Calculated properties

crystal & symmetry & case & functional & remark & result & observed \\
\hline
Hg$_{2}$Cd$_{3}$STe$_{4}$ & P1 & - & Stillinger-Weber (force field) & - & mean atomic volume 31.9 Å^3/atom & - \\
PtTiGe$_{2}$ & Pmc2$_{1}$ & (010) face, d$_{slab}$ = 6.4 Å & DFT-PBEsol & - & WF 4.84 eV & - \\
RhFeS$_{4}$ & P2$_{1}$/c & (010) face, d$_{slab}$ = 5.5 Å & DFT-PBEsol & - & WF 4.80 eV & - \\
Ti2Co3Ir & Pmn21 & - & DFT (LDA) & - & electronic DOS in a window of about ±0.4 eV centered on the Fermi energy 0.997 states/eV per atom & - \\
Au$_{5}$Ta & Amm2 & - & PET-OMAD-S (machine-learned potential) & without LO-TO splitting & ω$_{max}$(Γ) 154 cm-1 & - \\
NbFe4Pt5 & P4/mmm & - & DFT-PBEsol & - & magnetic moment 1.28 μB/atom & - \\
KRbI$_{2}$O$_{6}$ & Pm & neutral interstitial H, vs. pure elements, 30 atoms/cell & DFT-HSE06 & - & E$_{form}$ 2.50 eV & - \\
HgS & Pmmn & (100) surface, 4.2 Å film & DFT-r2SCAN & - & electron affinity 4.15 eV & - \\
U$_{2}$O$_{2}$Te & I4/mmm & (101) face, d$_{slab}$ = 3.7 Å & DFT-r2SCAN & - & maximum local spin moment 2.740 Bohr magnetons & - \\
Ca2PdH4 & I4/mmm & - & DFT-PBEsol & - & wavenumber of the lowest-lying optical phonon at the Brillouin zone centre (negative if imaginary) 127.6 cm-1 & - \\
AlPtRuMo$_{5}$ & Pmm2 & - & WC & - & electronic DOS in a window of about ±0.4 eV centered on the Fermi energy 0.625 states/eV per atom & - \\
RhNiCoPdO$_{6}$ & R3 & - & DFT-PBEsol & - & mean atomic volume 9.7 Å^3/atom & - \\
Ga$_{3}$In$_{2}$NiY$_{3}$ & P31m & - & r2SCAN+SOC & - & electronic DOS in a window of about ±0.4 eV centered on the Fermi energy 0.368 states/eV per atom & - \\
NiCu3Al2 & P3m1 & Pt substituting for Ni (next to 6 Cu and 6 Ni), 25% Pt & DFT-PBEsol & - & a 2.678 angstrom; c-axis length 24.41 angstrom; mean distance between the dopant and its 12 nearest neighbours 2.668 angstrom; per-atom volume change ΔV/V$_{0}$ 1.939 % & - \\
MgTe (magnesium telluride) & P4$_{2}$/mnm & (100) face, d$_{slab}$ = 15.5 Å & DFT-PBEsol & - & VBM depth below vacuum 6.08 eV & - \\
Ca2Ru3O8 & C2/m & neutral Ca vacancy, 26-atom cell & DFT-r2SCAN & - & electronic DOS in a window of about ±0.4 eV centered on the Fermi energy 0.412 states/eV per atom; spin polarization near E$_{F}$ -16.53 %; total spin moment per cell 4.767 Bohr magnetons; maximum local spin moment 0.812 Bohr magnetons & - \\
ZrKRbCl$_{6}$ & I$\bar{4}$ & - & DFT-r2SCAN & doubtful & average electron effective mass 2.43 m₀ & - \\
BaCoO3 & Cmcm & - & DFT-r2SCAN & - & mean atomic volume 15.1 Å^3/atom & BaCoO3 (P-6m2): volume 13.11 Å³/atom (diffraction) \\
HfSeTe & Cm & sheet, 1 layer & rVV10 & - & electronic DOS in a window of about ±0.2 eV centered on the Fermi energy 0.207 states/eV per atom & - \\
TlCaTeI & - & Br substituting for I in a sheet, on 1 of 9 sublattice sites & DFT-PBEsol & - & substitution energy E$_{sub}$ -0.52 eV & - \\
Ru$_{2}$CaC$_{2}$ & I4/mmm & (100) face, d$_{slab}$ = 5.7 Å & DFT-r2SCAN & - & E$_{surf}$ 1.52 J/m^2 & - \\
SrCaScAgTe4 & P2/m & - & WC & doubtful: it includes the strain energy of another functional's geometry & formation enthalpy -1.15 eV atom⁻¹ & - \\
AlNiW & Cmmm & (010) face, d$_{slab}$ = 14.7 Å & r2SCAN+rVV10 & - & WF 4.51 eV & - \\
MoTi$_{3}$Si$_{4}$ & Cmc2$_{1}$ & - & DFT (LDA) & - & electronic DOS in a window of about ±0.4 eV centered on the Fermi energy 0.603 states/eV per atom & - \\
V3Mo2Rh & P4/mmm & (110) surface, 6.4 Å film & DFT (LDA) & - & electronic DOS in a window of about ±0.2 eV centered on the Fermi energy 1.150 states/eV per atom & - \\
CsPSSe2 & Immm & (110) surface, 22.7 Å film & DFT-HSE06 & - & electron affinity 2.99 eV & - \\
Pd2Sn & P-62m & (10-10) surface, 6.4 Å film & DFT-r2SCAN & - & electronic DOS in a window of about ±0.2 eV centered on the Fermi energy 0.267 states/eV per atom & - \\
Co$_{2}$Fe$_{3}$CrY$_{2}$C$_{2}$ & Fmmm & - & PET-OMat-S (machine-learned potential) & - & bulk modulus B 150 GPa & - \\
Hf2TiSnS8 & C2/m & - & MACE-MPA-0+D3(BJ) (machine-learned potential) & - & formation enthalpy -1.31 eV atom⁻¹ & - \\
Ta11Ru & Immm & (001) surface, 13.7 Å film & SevenNet-0 (machine-learned potential) & - & E$_{surf}$ 2.46 J/m^2 & - \\
Ru3Co4Ag & P1 & - & DFT-r2SCAN & - & magnetic moment 1.01 μB/atom & - \\
NbPt9Zn2 & P4/mmm & - & HSE12s & - & electronic DOS in a window of about ±0.4 eV centered on the Fermi energy 0.492 states/eV per atom & - \\